Calculated properties

clausthalite (PbSe); PBE0; calculated Eg^dir: 1.32 eV [experiment: smallest direct gap = 0.29 eV (rocksalt, 300 K, direct)]
SnMn₃ in P6₃/mmc, hexagonal; OFR2; a: 5.392 angstrom; lattice constant c: 4.279 angstrom [experiment: a = 5.665, c = 4.533 Å (Ni3Sn (D0_19) type, Mn-saturated at 490-640 C, X-ray diffraction)]
tetragonal TlS in I4/mcm, tetragonal; r2SCAN+rVV10; calculated Eg^dir: 1.18 eV [experiment: TlS (TlS II, α-NaFeO2 type, R-3m): optical gap = 1.0 eV (298 K, metastable high-pressure phase, measured at ambient pressure; approximate, ±0.1 eV, optical absorption)]
Na2In2SiS6 in Cc; GGA-PBEsol; volume per atom: 24.9 Å3/atom [experiment: volume = 24.43 Å³/atom (293 K, diffraction)]
CsCdAuS2 in Cmme; HSE06, corrected for spin-orbit coupling; calculated energy gap: 3.06 eV [experiment: CsCdAuS2 (orthorhombic): band gap = 3.06 eV]
Bi₂Ca in Cmcm, orthorhombic; vdW-DF-cx; formation energy from the elements: -0.61 eV/atom
Pr₂Te₄O₁₁ in C2/c, monoclinic, r2SCAN-optimized structure; G₀W₀@r2SCAN (remark: 4f levels left out); calculated energy gap: 5.37 eV
Li₂O in Fm-3m, cubic; revPBE; isotropic shear modulus: 62.7 GPa; Young's modulus of a randomly oriented polycrystal: 146 GPa; Poisson coefficient ν in the isotropic approximation: 0.166; elastic stiffness constant C11: 191 GPa; elastic stiffness constant C12: 14.0 GPa; elastic stiffness constant C13: 14.0 GPa [experiment: Young's modulus = 140 GPa (ceramic), C11 = 202 GPa (300 K, inelastic neutron scattering), C12 = 21.5 GPa (300 K, inelastic neutron scattering)]
sinoite (Si₂ON₂); rVV10; elastic stiffness constant C33: 319 GPa; elastic stiffness constant C44: 134 GPa; elastic stiffness constant C66: 70.9 GPa
monoclinic WNiO₄; r2SCAN+rVV10 (remark: the highest of several in any direction; with HSE06's ε∞); LO phonon frequency at Γ: 901 cm-1
Ga₅Y₃O₁₂ in Ia-3d, cubic; r2SCAN0; a: 12.208 angstrom [experiment: a = 12.29 Å (garnet, single crystal)]
InTe in Fm-3m, cubic; vdW-DF-cx (remark: the same as without the splitting, since it is a metal in vdW-DF-cx); top Γ-point phonon frequency ν_max with the long-range dipole-dipole (LO-TO) correction: 91.5 cm-1
zinc-blende GaP in F-43m, cubic, r2SCAN-optimized structure; QSGW with the vertex; calculated Eg^dir: 2.90 eV [experiment: smallest direct gap = 2.76 eV (E0 transition)]
β-Ga₂O₃; PBE0 (remark: of the electrons alone, at long wavelengths); n: 1.89; refractive index anisotropy (Δn): 0.0371 [experiment: refractive index = 1.93]
Ba₅B₃O₉F in Pnma, orthorhombic; r²SCAN; crystal cohesive energy: 6.21 eV/atom
fluorite-type CoSi₂; BLYP; volume per atom: 13.4 Å3/atom [experiment: volume = 12.87 Å³/atom (diffraction)]
AgI in F-43m, cubic; DFT-LDA; a: 6.351 angstrom [experiment: a = 6.47 Å (cF8)]
BiTeI in P3m1; GGA-PBE; lattice constant c: 7.586 angstrom [experiment: a = 4.31, c = 6.83 Å (CdI2 type (C6))]
chalcopyrite GaCuS₂; SCAN; isotropic shear modulus: 40.9 GPa; Young's modulus of a randomly oriented polycrystal: 106 GPa; Poisson coefficient ν in the isotropic approximation: 0.299; elastic stiffness constant C11: 122 GPa; elastic stiffness constant C12: 70.3 GPa; elastic stiffness constant C13: 71.1 GPa
cubic ZnTe; r2SCANh; volume per atom: 28.6 Å3/atom [experiment: volume = 28.08 Å³/atom (diffraction)]
GdB6 in Pm-3m; r2SCAN+rVV10; crystal cohesive energy: 6.51 eV/atom
scheelite WSrO₄ in I4₁/a, tetragonal; r2SCAN0 (remark: the highest polar mode's); ωTO(Γ): 832 cm-1
Rb2TeI6 in Fm-3m; LAK; formation energy from the elements: -0.83 eV/atom
orthorhombic perovskite MnNaF₃; r2SCANh; calculated Eg^dir: 4.49 eV
trirutile Ta₂MgO₆; r²SCAN; static relative permittivity: 29.3 [experiment: static permittivity = 30.3 (ceramic, at microwave frequency)]
rock-salt CaO in Fm-3m, cubic, r2SCAN-optimized structure; GGA-PBEsol (remark: on the structure from r²SCAN); high-frequency relative permittivity: 3.85 [experiment: electronic permittivity = 3.28 (NaCl type)]
CrS in C2/c; r2SCANh; volume per atom: 17.2 Å3/atom [experiment: CrS (P63/mmc): volume = 14.81 Å³/atom (diffraction)]
CuFeSe2 in P-42m; r2SCAN+D4; Fe spin moment: 3.26 μB
AuHf₂ in I4/mmm, tetragonal; r²SCAN; formation energy from the elements: -0.47 eV/atom
antifluorite K₂Te; LAK; a: 8.178 angstrom [experiment: a = 8.15 Å (fluorite, X-ray diffraction)]
CuSiO3·H2O in R-3; rev-vdW-DF2; formation energy from the elements: -1.59 eV/atom [experiment: formation enthalpy = -324.8 kcal/mol for CuSiO3(H2O) (dioptase)]
triclinic WCuO₄; GGA-PBEsol; Cu spin moment: 0.55 μB [experiment: ordered moment = 0.67 μB (triclinic cuproscheelite, for Cu)]